When pyrochlore Lu₂O₇V₂ (spin-polarized, FM) is calculated with PBEsol, the density of electronic states g(E) within roughly 0.4 eV on either side of the Fermi level is 0.480 states/eV per atom, the spin polarization P close to the Fermi level is 97.82 % and the maximum spin magnetic moment on a single atom is 1.001 μB. Measurements on Lu2O7V2 (Fd-3m) find an ordered moment of 0.97 μB (powder, for V, 5 K, SQUID saturation moment per V). When intermetallic Hf₆PtSn in P3, #143 is calculated with MS2, the density of electronic states g(E) within roughly 0.4 eV on either side of the Fermi level is 0.841 states/eV per atom.